Simulation summary

Task: estimate the GGA-PBEsol result for a neutral O interstitial in Ga2BAl3N6 (P31m) (36-atom cell).
Answer: computed widest DOS gap near the Fermi level E$_F$ 2.821 eV and computed gap between the highest occupied and lowest unoccupied levels 2.821 eV

Q: What does r²SCAN give for InAl2P2As (P3m1)?
A: The computed widest DOS gap near the Fermi level E$_F$ is 1.083 eV and the computed gap between the highest occupied and lowest unoccupied levels is 1.083 eV.

Task: estimate the DFT-LDA result for a Si-on-In substitution (Si$_\text{In}$) in Al$_2$GaInO$_6$ (Cm) (1-in-4 replacement).
Answer: computed widest DOS gap near the Fermi level E$_F$ 2.588 eV and computed gap between the highest occupied and lowest unoccupied levels 0.000 eV

Q: What does DFT-LDA give for a neutral P vacancy (V$_\text{P}$) in potassium phosphide (K$_3$P) (P6$_3$/mmc) (24-atom supercell)?
A: The computed widest DOS gap near the Fermi level E$_F$ is 0.358 eV and the computed gap between the highest occupied and lowest unoccupied levels is 0.000 eV.

Task: estimate the DFT-LDA result for neutral interstitial H (H$_\text{i}$) in SiGe (Cm) (32-atom supercell).
Answer: computed widest DOS gap near the Fermi level E$_F$ 0.238 eV and computed gap between the highest occupied and lowest unoccupied levels 0.000 eV
In the lab, Si0.5Ge0.5 (alloy, amorphous) shows an optical gap of 1.45 eV (film, hydrogenated a-Si,Ge:H, about 50 at.% Ge, glow discharge, Tauc plot).

Task: estimate the GGA-PBE result for AlInO$_3$ (R32).
Answer: computed widest DOS gap near the Fermi level E$_F$ 2.320 eV and computed gap between the highest occupied and lowest unoccupied levels 2.320 eV

Q: What does HSE06@PBE give for Ge3Si3N8 (C2)?
A: The computed widest DOS gap near the Fermi level E$_F$ is 4.083 eV and the computed gap between the highest occupied and lowest unoccupied levels is 4.083 eV.

Task: estimate the PBE0 result for TiZrSn$_2$O$_6$ (R3m).
Answer: computed widest DOS gap near the Fermi level E$_F$ 3.941 eV and computed gap between the highest occupied and lowest unoccupied levels 3.941 eV

Q: What does DFT-LDA give for a neutral O interstitial in Cs4TiGeCl12 (R-3m) (36-atom cell)?
A: The computed widest DOS gap near the Fermi level E$_F$ is 1.974 eV and the computed gap between the highest occupied and lowest unoccupied levels is 1.974 eV.

Q: What does vdW-DF2 give for a 2D slab of gallium(II) sulfide (GaS)?
A: The computed widest DOS gap near the Fermi level E$_F$ is 2.352 eV and the computed gap between the highest occupied and lowest unoccupied levels is 2.352 eV.

Q: What does GGA-PBE give for a N-on-C substitution (N$_\text{C}$) (site 3 of 10) in TiSiC$_2$ (Cm) (1-in-20 replacement)?
A: The computed widest DOS gap near the Fermi level E$_F$ is 1.054 eV and the computed gap between the highest occupied and lowest unoccupied levels is 0.000 eV.

Task: estimate the GFN1-xTB (tight binding) result for BP (I-4m2) (under +1.5% of biaxial strain in the (001) plane).
Answer: computed widest DOS gap near the Fermi level E$_F$ 1.932 eV and computed gap between the highest occupied and lowest unoccupied levels 1.932 eV
As measured, unstrained BP (phase not stated) has a band gap of 2.1 eV (approximate value).

Task: estimate the mBJ result for MgZn2O3 (Cm).
Answer: computed widest DOS gap near the Fermi level E$_F$ 3.310 eV and computed gap between the highest occupied and lowest unoccupied levels 3.310 eV
In experiments on MgZn2O3 (alloy, P63mc), the band gap is 3.99 eV (film, optical transmission).

Task: estimate the PBE0 result for CrCsS$_2$ (R$\bar{3}$m).
Answer: computed widest DOS gap near the Fermi level E$_F$ 3.125 eV, computed gap between the highest occupied and lowest unoccupied levels 3.125 eV and largest on-site spin moment 2.951 μB

Task: estimate the TPSS result for Cd$_2$SSe (P3m1).
Answer: computed widest DOS gap near the Fermi level E$_F$ 0.887 eV and computed gap between the highest occupied and lowest unoccupied levels 0.887 eV

Task: estimate the DFT-LDA result for AlIn$_5$P$_4$As$_2$ (P3m1).
Answer: computed widest DOS gap near the Fermi level E$_F$ 0.224 eV and computed gap between the highest occupied and lowest unoccupied levels 0.224 eV

Task: estimate the GGA-PBE result for a neutral Hf vacancy (V$_\text{Hf}$) in hafnium germanate (HfGeO$_4$) (I4$_1$/a) (24-atom supercell).
Answer: computed widest DOS gap near the Fermi level E$_F$ 3.058 eV and computed gap between the highest occupied and lowest unoccupied levels 0.000 eV

Task: estimate the GGA-PBE result for a Te-on-I substitution (Te$_\text{I}$) (4-fold site) in BaNa$_4$S$_2$I$_2$ (P4/mmm) (dopant: Te, 25%).
Answer: computed widest DOS gap near the Fermi level E$_F$ 2.175 eV and computed gap between the highest occupied and lowest unoccupied levels 0.000 eV

Q: What does HSEsol give for AlInCu$_2$O$_4$ (P$\bar{3}$m1)?
A: The computed widest DOS gap near the Fermi level E$_F$ is 1.978 eV and the computed gap between the highest occupied and lowest unoccupied levels is 1.978 eV.

Task: estimate the HSE result for TiHf$_3$O$_8$ (I$\bar{4}$2m).
Answer: computed widest DOS gap near the Fermi level E$_F$ 5.040 eV and computed gap between the highest occupied and lowest unoccupied levels 5.040 eV

Task: estimate the r²SCAN+D3(BJ) result for Ga3P2As (Cmc21).
Answer: computed widest DOS gap near the Fermi level E$_F$ 1.510 eV and computed gap between the highest occupied and lowest unoccupied levels 1.510 eV

Task: estimate the DFT-LDA result for a Se-on-As substitution (Se$_\text{As}$) in Ga$_4$P$_3$As (P3m1) (1-in-4 replacement).
Answer: computed widest DOS gap near the Fermi level E$_F$ 0.820 eV and computed gap between the highest occupied and lowest unoccupied levels 0.000 eV
In the lab, GaP0.75As0.25 (alloy, F-43m) shows a band gap of 2.12 eV (300 K, indirect, single-crystal epitaxial film, optical measurement).

Q: What does PW91 give for a C-on-N substitution (C$_\text{N}$) (site 2 of 4) in α-silicon nitride (1-in-16 replacement)?
A: The computed widest DOS gap near the Fermi level E$_F$ is 3.056 eV and the computed gap between the highest occupied and lowest unoccupied levels is 0.000 eV.
Experiment gives undoped Si3N4 (P31c) an optical gap of 5.6 eV (powder, diffuse reflectance edge).

Q: What does WC give for ZnMg$_2$SSe$_2$ (I$\bar{4}$m2)?
A: The computed widest DOS gap near the Fermi level E$_F$ is 2.180 eV and the computed gap between the highest occupied and lowest unoccupied levels is 2.180 eV.